Calculated properties

MgTiCdGa (Pmmm, orthorhombic), (010) in-plane biaxial strain of -1.5% / HSE06 / calculated E_gap: 0.00 eV
WCrSi4C6 (P3m1, trigonal), under biaxial strain of +2.4% in the (0001) plane, other dimensions fixed / r²SCAN / net spin moment: 0.18 μB per atom
PtNb2S6 (C2/m), +2.4% biaxial strain in the (001) plane / GFN1-xTB (tight binding) / density of states within about 0.2 eV of the Fermi energy: 0.238 states/eV per atom
CO2-III, pressurized to 6 GPa / HSE06+D3 (remark: without LO-TO splitting) / highest phonon wavenumber at q = 0 (without LO–TO splitting): 2480 cm-1 [measured: CO2 (alpha-CO2 (cubic), Pa-3): highest zone-centre phonon = 2344 cm⁻¹ (film, 65 K, infrared transmission spectroscopy)]